According to HSE06+D3, BaPd(IO3)4 (space group P1) has a formation energy of -0.67 eV/atom.

At the optB86b-vdW level, A15 Mo3Al (space group Pm-3n) shows a volume of 15.1 Å³/atom.

According to SCAN, TiRh (space group P4/mmm) has a magnetic moment of 0.00 μB/atom.

Experimentally, NaF (Fm-3m) has a bulk modulus of 46.5 GPa (NaCl structure, 298 K, adiabatic). At the RPBE level, rock salt NaF shows a bulk modulus of 38 GPa.

Measurements on AgCl (Fm-3m) find a smallest direct gap of 5.1 eV (roughly, at an unstated temperature, from the absorption edge). At the rVV10 level, B1 AgCl shows a theoretical least direct gap of 2.75 eV.

When MnAl2O4 (Fd-3m) is measured, the C44 is 124.9 GPa (single crystal, Brillouin scattering). At the MS2 level, MnAl2O4 spinel shows an elastic constant C33 of 273 GPa, an elastic constant C44 of 96.0 GPa and an elastic constant C66 of 96.0 GPa.

Measurements on CuCl2 (C2/m) find an ordered moment of 0.5 μB (for Cu, at 2 K, by neutron diffraction, on a powder). At the r2SCAN+D3 level, tolbachite (CuCl2) (space group C2/m) shows a spin moment of Cu of 0.57 μB.

Measurements on Sb2O3 (Fd-3m) find an optical gap of 4.0 eV (roughly, for indirect transitions, at an unstated temperature, by optical measurements). According to rev-vdW-DF2, α-Sb2O3 has a theoretical band gap of 3.05 eV.

In the lab, Nb (Im-3m) shows a C44 of 28.7 GPa (single crystal, 300 K). At the MS2 level, Nb shows an elastic constant C33 of 256 GPa, an elastic constant C44 of 13.3 GPa and an elastic constant C66 of 13.3 GPa.

Experiment gives IrGe (Pnma) a = 5.611, b = 3.49, c = 6.281 Å (diffraction, on the paper's own axes). At the r2SCAN level, IrGe (iridium germanide) (space group Pnma) shows a lattice constant a of 5.572 Å, a lattice constant b of 3.591 Å and a lattice constant c of 6.289 Å.

As measured, SrMoO4 (I41/a) has a highest zone-centre phonon of 888 cm⁻¹ (spontaneous Raman). At the PBE+D3 level, scheelite-type SrMoO4 (space group I4_1/a) (remark: without LO-TO splitting) shows a highest zone-center phonon of 879 cm-1.

Experimentally, Sr2MgSi2O7 (P-421m) has a formation enthalpy of -921.74 kcal/mol (298 K). At the BEEF-vdW level, Sr-åkermanite (Sr2MgSi2O7) (space group P-421m) shows a formation energy of -3.05 eV/atom.

Experiment gives BaSnO3 (Pm-3m) a bulk modulus of 146 GPa (cubic, ceramic). According to MS2, cubic BaSnO3 (space group Pm-3m) has a bulk modulus of 144 GPa.

When LaNi5 (P6/mmm) is measured, the shear modulus is 62.34 GPa (polycrystal, 0 K, resonant ultrasound), the Young's modulus is 162.8 GPa (0 K, resonant ultrasound), the Poisson's ratio is 0.31 (ultrasound), the C11 is 190 GPa (hexagonal), the C12 is 96.9 GPa (hexagonal) and the C13 is 84.8 GPa (hexagonal). According to rev-vdW-DF2, CaCu5-type LaNi5 (space group P6/mmm) has an isotropic shear modulus of 60.7 GPa, an isotropic Young's modulus of 160 GPa, an isotropic Poisson's ratio of 0.315, an elastic constant C11 of 213 GPa, an elastic constant C12 of 114 GPa and an elastic constant C13 of 92.7 GPa.

At the HSEsol level, strontianite (SrCO3) (space group Pnma) shows a theoretical least direct gap of 6.43 eV.

In experiments on LiInS2 (Pna21), the volume is 22.43 Å³/atom (diffraction). At the AM05 level, LiInS2 (lithium indium sulfide) (space group Pna2_1) shows a volume of 22.9 Å³/atom.

Experimentally, Tb3Fe5O12 (Ia-3d) has a volume of 12.02 Å³/atom (diffraction). According to r2SCANh, terbium iron garnet (Tb3Fe5O12) has a volume of 11.8 Å³/atom.

According to PBEsol, NbFeSb (space group F-43m) has a magnetic moment of 0.00 μB/atom.

According to optB88-vdW, filled skutterudite PrRu4P12 has a formation energy of -0.66 eV/atom.

In the lab, Ba2BiInS5 (Cmc21) shows a = 4.253, b = 18.252, c = 12.685 Å (293 K, diffraction, on the paper's own axes). According to vdW-DF2, Ba2BiInS5 (barium bismuth indium sulfide) (space group Cmc2_1) has a lattice constant a of 4.300 Å, a lattice constant b of 19.077 Å and a lattice constant c of 13.175 Å.

Experimentally, InBr (Cmcm) has a formation enthalpy of -175.3 kJ/mol (298 K). At the vdW-DF-cx level, InBr (indium bromide) (space group Cmcm) shows a formation energy of -0.66 eV/atom.

In experiments on Ba2B10O17 (P-1), the volume is 10.64 Å³/atom (296 K, diffraction). At the r2SCAN0 level, Ba2B10O17 (space group P-1) shows a volume of 10.6 Å³/atom.

According to r2SCAN+U, Cu4O3 (space group I41/amd) (remark: in its own antiferromagnetic order) has a magnetic moment of 0.00 μB/atom.

In the lab, K2B6O10 (phase not stated) shows a formation enthalpy of -1107.4 kcal/mol, or -2.6679 eV/atom (polycrystal, 298 K, solution calorimetry). According to revPBE, KB3O5 (space group P21/c) has a formation energy of -2.31 eV/atom.